Calculated properties

* C14 TiCr2 (P63/mmc), -1.5% biaxial strain in the (10-10) plane: HSE06 volume 13 Å³ per atom; vs experiment: unstrained TiCr2 (P63/mmc): volume = 14.05 Å³/atom (diffraction)